orthorhombic Ca2SnTe3 (space group Immm, no. 71), [010] axis strained uniaxially by +1% / HSE06 / theoretical direct gap Eg,dir 1.630 eV
TlHfS2Cl (space group P21/m), -3% uniaxial strain along [010] / HISS / theoretical direct gap Eg,dir 2.513 eV
rhombohedral Ge2SiN4 (space group R3m, no. 160) / HSEsol / theoretical direct gap Eg,dir 3.171 eV
tetragonal Ba2MgSe2Cl2 (space group I4/mmm, no. 139) / evGW0@r²SCAN / theoretical direct gap Eg,dir 4.152 eV
tetragonal AlBP2 (space group P-4m2, no. 115) / GW (G₀W₀@PBE) / theoretical direct gap Eg,dir 1.476 eV
cubic silver thiophosphate (Ag3PS4) (space group P-43m, no. 215) / HSE06 / theoretical direct gap Eg,dir 1.962 eV; vs measured: Ag3PS4 (Pmn21): optical gap = 2.43 eV (at room temperature, by diffuse reflectance)
Mg2FeH6 (space group Fm-3m), at 10 GPa / LDA / theoretical direct gap Eg,dir 1.810 eV
orthorhombic aluminum tantalate (AlTaO4) (space group Cmmm, no. 65) / LDA / theoretical direct gap Eg,dir 1.812 eV
cubic Cd4SSe3 (space group P-43m, no. 215) / r2SCAN / theoretical direct gap Eg,dir 1.119 eV
trigonal BaVPO6 (space group P312, no. 149), fixed BaVAsO6 cell / GW (G₀W₀@r²SCAN) / theoretical direct gap Eg,dir 2.925 eV
Mg3ZnO4 (space group R-3m) / PBEsol+U / theoretical direct gap Eg,dir 3.794 eV
tetragonal Al2SiS (space group I-42d, no. 122), [100] axis strained uniaxially by -1% / HSE06 / theoretical direct gap Eg,dir 2.182 eV
half-Heusler NbIrSn, (001) in-plane biaxial strain of -1.6% / PBEsol / theoretical direct gap Eg,dir 0.917 eV
NaCd2GaSe4 (space group I-4) / DD-r²SCANH / theoretical direct gap Eg,dir 2.404 eV
trigonal ZrTiS4 (space group P-3m1, no. 164), (0001) in-plane biaxial strain of -1.5% / PBEsol0 / theoretical direct gap Eg,dir 1.897 eV
tetragonal magnesium selenide (MgSe) (space group P4_2/mnm, no. 136), applied [001]–[110] shear of +2.25% / DD-r²SCANH / theoretical direct gap Eg,dir 4.481 eV; vs measured: unstrained MgSe (zinc blende, F-43m): band gap = 4.05 eV (300 K)
monoclinic LaLuNb2O8 (space group Cm, no. 8), under biaxial strain of +2% in the (001) plane, other dimensions fixed / mBEEF / theoretical direct gap Eg,dir 3.489 eV
monoclinic SnSi3 (space group Cm, no. 8) / HISS / theoretical direct gap Eg,dir 1.308 eV
monoclinic Na2YBiO4 (space group P2/m, no. 10), under 2.5 GPa / HSE06 / theoretical direct gap Eg,dir 3.440 eV
rhombohedral Ga3AlN3As (space group R3m, no. 160) / HISS / theoretical direct gap Eg,dir 0.755 eV
rhombohedral Ga3Al2PAs4 (space group R3m, no. 160), -2.4% strain along [11-20], no Poisson relaxation / HSE06 / theoretical direct gap Eg,dir 1.984 eV / strain energy Es 6.204 meV/atom / longitudinal stress in uniaxial tension (+) or compression (−) -3.767 GPa
tetragonal lithium thiogallate (LiGaS2) (space group P-4m2, no. 115) / B3LYP / theoretical direct gap Eg,dir 3.734 eV; vs measured: LiGaS2 (Pna21): band gap = 4.15 eV
rhombohedral IGZO (InGaZnO4) (space group R3m, no. 160), under 5 GPa / r²SCAN+D3(BJ)-ATM / theoretical direct gap Eg,dir 1.890 eV; vs measured: InGaZnO4 (R-3m) at ambient pressure: band gap = 3.5 eV (single crystal)
orthorhombic GaAl4P5 (space group Imm2, no. 44) / DD-r²SCANH / theoretical direct gap Eg,dir 2.602 eV